- RaThBr6 (C2/c), gap: HSE06: the Bethe-Salpeter equation (on r2SCAN's bands) BSE-calculated electron–hole binding energy of the lowest-lying spin-singlet exciton 1.659 eV, singlet–triplet energy gap ΔEST 27.8 meV
- TlSrI3 (No. 62), gap: HSE06: the Bethe-Salpeter equation (on r2SCAN's bands) BSE-calculated electron–hole binding energy of the lowest-lying spin-singlet exciton 0.434 eV, splitting between the lowest singlet and the lowest bright exciton 42 meV, energy of the first non-dark singlet exciton relative to the lowest singlet 42 meV, total oscillator strength of the first bright excitonic transition 0.63 per nm³, polarization-maximized oscillator strength of the lowest bright excitonic transition 1.9 per nm³, singlet–triplet energy gap ΔEST 291.8 meV
- CsAgCl2 (No. 119): the Bethe-Salpeter equation (on r2SCAN's bands) BSE-calculated electron–hole binding energy of the lowest-lying spin-singlet exciton 0.977 eV, splitting between the lowest singlet and the lowest bright exciton 0.000 meV, energy of the first non-dark singlet exciton relative to the lowest singlet 0.000 meV, total oscillator strength of the first bright excitonic transition 1.55 per nm³, polarization-maximized oscillator strength of the lowest bright excitonic transition 2.3 per nm³, singlet–triplet energy gap ΔEST 272.5 meV
- antifluorite K2PdCl6: the Bethe-Salpeter equation (on r2SCAN's bands) BSE-calculated electron–hole binding energy of the lowest-lying spin-singlet exciton 1.242 eV, splitting between the lowest singlet and the lowest bright exciton 822 meV, energy of the first non-dark singlet exciton relative to the lowest singlet 822 meV, total oscillator strength of the first bright excitonic transition 0.10 per nm³, polarization-maximized oscillator strength of the lowest bright excitonic transition 0.1 per nm³, singlet–triplet energy gap ΔEST 323.7 meV
- RaBa2Cl6 (No. 71): the Bethe-Salpeter equation (on r2SCAN's bands) BSE-calculated electron–hole binding energy of the lowest-lying spin-singlet exciton 1.089 eV, splitting between the lowest singlet and the lowest bright exciton 208 meV, total oscillator strength of the first bright excitonic transition 0.18 per nm³, polarization-maximized oscillator strength of the lowest bright excitonic transition 0.6 per nm³, singlet–triplet energy gap ΔEST 152.0 meV
- B2O3 (I-42d): the Bethe-Salpeter equation (on r2SCAN's bands) BSE-calculated electron–hole binding energy of the lowest-lying spin-singlet exciton 3.177 eV, splitting between the lowest singlet and the lowest bright exciton 560 meV, energy of the first non-dark singlet exciton relative to the lowest singlet 11 meV, total oscillator strength of the first bright excitonic transition 3.21 per nm³, polarization-maximized oscillator strength of the lowest bright excitonic transition 4.8 per nm³, singlet–triplet energy gap ΔEST 287.9 meV
- Rb2LiAlF6 (No. 225): the Bethe-Salpeter equation (on r2SCAN's bands) BSE-calculated electron–hole binding energy of the lowest-lying spin-singlet exciton 1.583 eV, splitting between the lowest singlet and the lowest bright exciton 296 meV, energy of the first non-dark singlet exciton relative to the lowest singlet 296 meV, total oscillator strength of the first bright excitonic transition 16.90 per nm³, polarization-maximized oscillator strength of the lowest bright excitonic transition 16.9 per nm³, singlet–triplet energy gap ΔEST 272.2 meV
- LuY2O4Br (No. 63): the Bethe-Salpeter equation (on r2SCAN's bands) BSE-calculated electron–hole binding energy of the lowest-lying spin-singlet exciton 0.502 eV, splitting between the lowest singlet and the lowest bright exciton 141 meV, energy of the first non-dark singlet exciton relative to the lowest singlet 0.000 meV
- sulvanite-type Cu3TaS4: the Bethe-Salpeter equation (on r2SCAN's bands) BSE-calculated electron–hole binding energy of the lowest-lying spin-singlet exciton 0.504 eV, splitting between the lowest singlet and the lowest bright exciton 184 meV, total oscillator strength of the first bright excitonic transition 0.34 per nm³, polarization-maximized oscillator strength of the lowest bright excitonic transition 0.3 per nm³, singlet–triplet energy gap ΔEST 195.5 meV
- CdS2O7 (No. 4), gap: HSE06: the Bethe-Salpeter equation (on r2SCAN's bands) BSE-calculated electron–hole binding energy of the lowest-lying spin-singlet exciton 1.252 eV, singlet–triplet energy gap ΔEST 199.7 meV
- CsBiSe2 (No. 15), gap: HSE06: the Bethe-Salpeter equation (on r2SCAN's bands) BSE-calculated electron–hole binding energy of the lowest-lying spin-singlet exciton 0.481 eV, splitting between the lowest singlet and the lowest bright exciton 182 meV, singlet–triplet energy gap ΔEST 189.6 meV
- Ba2ZnWO6 (No. 225), gap: HSE06: the Bethe-Salpeter equation (on r2SCAN's bands) BSE-calculated electron–hole binding energy of the lowest-lying spin-singlet exciton 1.036 eV, splitting between the lowest singlet and the lowest bright exciton 390 meV, total oscillator strength of the first bright excitonic transition 2.05 per nm³, polarization-maximized oscillator strength of the lowest bright excitonic transition 2.0 per nm³, singlet–triplet energy gap ΔEST 369.1 meV
- LiSi2BO6 (P1): the Bethe-Salpeter equation (on r2SCAN's bands) BSE-calculated electron–hole binding energy of the lowest-lying spin-singlet exciton 0.852 eV, singlet–triplet energy gap ΔEST 77.2 meV
- AcTaO4 (No. 88), gap: HSE06: the Bethe-Salpeter equation (on r2SCAN's bands) BSE-calculated electron–hole binding energy of the lowest-lying spin-singlet exciton 1.384 eV, singlet–triplet energy gap ΔEST 153.9 meV
- NaAlS2 (I-42d): the Bethe-Salpeter equation (on r2SCAN's bands) BSE-calculated electron–hole binding energy of the lowest-lying spin-singlet exciton 0.317 eV, splitting between the lowest singlet and the lowest bright exciton 0.000 meV, total oscillator strength of the first bright excitonic transition 1.87 per nm³, polarization-maximized oscillator strength of the lowest bright excitonic transition 5.6 per nm³
- RaHfO3 (Pm-3m): the Bethe-Salpeter equation (on r2SCAN's bands) BSE-calculated electron–hole binding energy of the lowest-lying spin-singlet exciton 0.347 eV, splitting between the lowest singlet and the lowest bright exciton 12 meV, energy of the first non-dark singlet exciton relative to the lowest singlet 12 meV, total oscillator strength of the first bright excitonic transition 2.84 per nm³, polarization-maximized oscillator strength of the lowest bright excitonic transition 2.8 per nm³, singlet–triplet energy gap ΔEST 17.2 meV
- K2CaZrSe4 (No. 12), gap: HSE06: the Bethe-Salpeter equation (on r2SCAN's bands) BSE-calculated electron–hole binding energy of the lowest-lying spin-singlet exciton 0.381 eV, splitting between the lowest singlet and the lowest bright exciton 0.000 meV
- KLi2NbO4 (No. 152): the Bethe-Salpeter equation (on r2SCAN's bands) BSE-calculated electron–hole binding energy of the lowest-lying spin-singlet exciton 2.198 eV, splitting between the lowest singlet and the lowest bright exciton 458 meV, energy of the first non-dark singlet exciton relative to the lowest singlet 145 meV, total oscillator strength of the first bright excitonic transition 0.18 per nm³, polarization-maximized oscillator strength of the lowest bright excitonic transition 0.3 per nm³, singlet–triplet energy gap ΔEST 190.2 meV
- Li2SrTiO4 (I-42m): the Bethe-Salpeter equation (on r2SCAN's bands) BSE-calculated electron–hole binding energy of the lowest-lying spin-singlet exciton 1.860 eV, splitting between the lowest singlet and the lowest bright exciton 174 meV, energy of the first non-dark singlet exciton relative to the lowest singlet 174 meV, singlet–triplet energy gap ΔEST 268.6 meV
- cristobalite-type BPO4 (No. 82): the Bethe-Salpeter equation (on r2SCAN's bands) BSE-calculated electron–hole binding energy of the lowest-lying spin-singlet exciton 1.356 eV, splitting between the lowest singlet and the lowest bright exciton 625 meV, total oscillator strength of the first bright excitonic transition 0.13 per nm³, polarization-maximized oscillator strength of the lowest bright excitonic transition 0.4 per nm³, singlet–triplet energy gap ΔEST 421.4 meV
- LiF: the Bethe-Salpeter equation (on r2SCAN's bands) BSE-calculated electron–hole binding energy of the lowest-lying spin-singlet exciton 2.342 eV, splitting between the lowest singlet and the lowest bright exciton 0.000 meV, energy of the first non-dark singlet exciton relative to the lowest singlet 0.000 meV, total oscillator strength of the first bright excitonic transition 28.92 per nm³, polarization-maximized oscillator strength of the lowest bright excitonic transition 28.9 per nm³, singlet–triplet energy gap ΔEST 393.9 meV; vs expt.: exciton binding = 1.6 eV (an estimate from experimental data aided by calculation)
- RbLuW2O8 (No. 15): the Bethe-Salpeter equation (on r2SCAN's bands) BSE-calculated electron–hole binding energy of the lowest-lying spin-singlet exciton 1.113 eV, splitting between the lowest singlet and the lowest bright exciton 352 meV, energy of the first non-dark singlet exciton relative to the lowest singlet 159 meV, total oscillator strength of the first bright excitonic transition 0.32 per nm³, polarization-maximized oscillator strength of the lowest bright excitonic transition 1.0 per nm³, singlet–triplet energy gap ΔEST 340.7 meV
- Na2HfF6 (No. 146): the Bethe-Salpeter equation (on r2SCAN's bands) BSE-calculated electron–hole binding energy of the lowest-lying spin-singlet exciton 3.541 eV, splitting between the lowest singlet and the lowest bright exciton 383 meV, total oscillator strength of the first bright excitonic transition 0.13 per nm³, singlet–triplet energy gap ΔEST 304.0 meV
- BaAl2Se2S2 (No. 5): the Bethe-Salpeter equation (on r2SCAN's bands) BSE-calculated electron–hole binding energy of the lowest-lying spin-singlet exciton 0.360 eV, splitting between the lowest singlet and the lowest bright exciton 0.000 meV, energy of the first non-dark singlet exciton relative to the lowest singlet 0.000 meV, total oscillator strength of the first bright excitonic transition 0.19 per nm³, polarization-maximized oscillator strength of the lowest bright excitonic transition 0.6 per nm³